First-principles data

DFT-LDA run on SrCuSb (P4/nmm) (remark: doubtful: differences from other cells or methods may come from unequal k-meshes, smearings or other settings) finished: polycrystalline shear modulus in the Voigt-Reuss-Hill approximation = 31.15 GPa, aggregate Young's modulus Y (VRH) = 79.46 GPa, elastic stiffness constant C11 = 106.5 GPa, elastic stiffness constant C12 = 31.27 GPa, elastic stiffness constant C13 = 40.46 GPa, elastic stiffness constant C33 = 93.55 GPa [experiment: SrCuSb (P63/mmc): shear modulus 35 GPa (polycrystal, 99% dense, 295 K, sing-around ultrasonics), Young's modulus 85 GPa (polycrystal, 99% dense, 295 K, sing-around ultrasonics)]
PET-MAD-S 1.6 (machine-learned potential) run on Bi6In3SbAs2 (C2/m) finished: polycrystalline shear modulus in the Voigt-Reuss-Hill approximation = 18.88 GPa, aggregate Young's modulus Y (VRH) = 50.03 GPa, polycrystalline Poisson's ratio ν (Hill average) = 0.325, polycrystalline longitudinal sound velocity = 2.896 km/s, S-wave velocity of the polycrystalline material = 1.475 km/s, Debye temperature from elastic wave velocities = 158.7 K
MACE-MPA-0 (machine-learned potential) run on Sn3Se4 (C2/m) finished: polycrystalline shear modulus in the Voigt-Reuss-Hill approximation = 11.74 GPa, aggregate Young's modulus Y (VRH) = 31.29 GPa, polycrystalline Poisson's ratio ν (Hill average) = 0.332, polycrystalline longitudinal sound velocity = 2.929 km/s, S-wave velocity of the polycrystalline material = 1.468 km/s, Debye temperature from elastic wave velocities = 159.1 K
PET-MAD-S 1.6 (machine-learned potential) run on InZnY2 (Amm2) finished: polycrystalline shear modulus in the Voigt-Reuss-Hill approximation = 28.07 GPa, aggregate Young's modulus Y (VRH) = 72.62 GPa, total-energy difference E − E_P4/mmm = 21.48 meV atom⁻¹, polycrystalline Poisson's ratio ν (Hill average) = 0.293, polycrystalline longitudinal sound velocity = 4.085 km/s, S-wave velocity of the polycrystalline material = 2.209 km/s
Stillinger-Weber (force field) run on HgCd4S2Te3 (R3m) finished: polycrystalline shear modulus in the Voigt-Reuss-Hill approximation = 23.01 GPa, aggregate Young's modulus Y (VRH) = 59.44 GPa, elastic stiffness constant C11 = 77.99 GPa, elastic stiffness constant C12 = 31.37 GPa, elastic stiffness constant C13 = 30.55 GPa, elastic stiffness constant C33 = 88.05 GPa
PET-OMat-S (machine-learned potential) run on MoV4Ti (F-43m) finished: polycrystalline shear modulus in the Voigt-Reuss-Hill approximation = 43.32 GPa, aggregate Young's modulus Y (VRH) = 119.9 GPa, elastic stiffness constant C11 = 228.4 GPa, elastic stiffness constant C12 = 143.3 GPa, elastic stiffness constant C44 = 43.84 GPa, polycrystalline Poisson's ratio ν (Hill average) = 0.384
PET-OMat-S (machine-learned potential) run on In3Gd3Si (Imm2) finished: polycrystalline shear modulus in the Voigt-Reuss-Hill approximation = 26.54 GPa, aggregate Young's modulus Y (VRH) = 68.34 GPa, polycrystalline Poisson's ratio ν (Hill average) = 0.287, polycrystalline longitudinal sound velocity = 3.442 km/s, S-wave velocity of the polycrystalline material = 1.880 km/s, Debye temperature from elastic wave velocities = 208.9 K
PET-OMat-S (machine-learned potential) run on Pb2GeMgTe4 (Cmmm) finished: polycrystalline shear modulus in the Voigt-Reuss-Hill approximation = 21.57 GPa, aggregate Young's modulus Y (VRH) = 55.25 GPa, polycrystalline Poisson's ratio ν (Hill average) = 0.281, polycrystalline longitudinal sound velocity = 3.252 km/s, S-wave velocity of the polycrystalline material = 1.795 km/s, Debye temperature from elastic wave velocities = 188.2 K